Computed values

PET-OMat-S (machine-learned potential) run on IrNiSn4 in R-3m, rhombohedral finished: bulk elastic modulus = 89 GPa
DFT (PBEsol) run on Ca3Se2Te in P-3m1, trigonal finished: bulk elastic modulus = 48 GPa
DFT-LDA run on Cd3SnSe4 in Pm-3m, cubic finished: bulk elastic modulus = 75 GPa
PET-MAD-S 1.6 (machine-learned potential) run on Cd4STe3 in I-42m finished: bulk elastic modulus = 42 GPa
rigid-ion Morse (force field) run on BaCa2ZnO4 in Cmmm, orthorhombic finished: bulk elastic modulus = 103 GPa
DFT (PBEsol) run on SrCa2Ga in P4mm, tetragonal finished: bulk elastic modulus = 23 GPa
DFT (PBEsol) run on Ni5Ag3 in Cmmm, orthorhombic finished: bulk elastic modulus = 174 GPa
DFT (PBEsol) run on ScNbO4 (scandium niobate) in Pnc2, orthorhombic finished: bulk elastic modulus = 165 GPa
PET-OMAD-S (machine-learned potential) run on Hf3MoSi2 in Cmmm, orthorhombic finished: bulk elastic modulus = 150 GPa
DFT (PBEsol) run on Cd5S2SeTe2 in I-4m2, tetragonal finished: bulk elastic modulus = 50 GPa
HSE06 hybrid DFT run on YTiN in P4/nmm, tetragonal finished: bulk elastic modulus = 145 GPa
HSE06 hybrid DFT run on WTi2C2Si in P63/mmc finished: bulk elastic modulus = 230 GPa
DFT (PBEsol) run on BaCaZnCd in F-43m, cubic finished: bulk elastic modulus = 29 GPa
WC run on LiTaOsSi in F-43m, cubic finished: bulk elastic modulus = 211 GPa
DFT (PBEsol) run on BaC2N2Se2 in C2/c, monoclinic finished: bulk elastic modulus = 19 GPa
PET-MAD-S 1.6 (machine-learned potential) run on InAl4As4Sb in I-4m2, tetragonal finished: bulk elastic modulus = 61 GPa
rVV10 run on InGaBi2S2 in Cm, monoclinic finished: bulk elastic modulus = 22 GPa
DFT-LDA run on SrAg2Se2 in P-3m1, trigonal finished: bulk elastic modulus = 64 GPa
PET-OMAD-S (machine-learned potential) run on B2 AlRu in Pm-3m finished: bulk elastic modulus = 205 GPa [experimental value: bulk modulus = 208 GPa (polycrystal, experimental column of Table 8)]
SevenNet-0 (machine-learned potential) run on Gd2YAg2Al in I4mm, tetragonal finished: bulk elastic modulus = 61 GPa
DFT (PBEsol) run on Sc4Al3GaO12 in P-1 finished: bulk elastic modulus = 214 GPa
rVV10 run on InSb3Se3Te3 in Pm, monoclinic finished: bulk elastic modulus = 35 GPa
HISS run on Lu2Ge2O7 in C2/m finished: bulk elastic modulus = 150 GPa
MACE-MPA-0 (machine-learned potential) run on Mg2ScNbO6 in C2/m, monoclinic finished: bulk elastic modulus = 168 GPa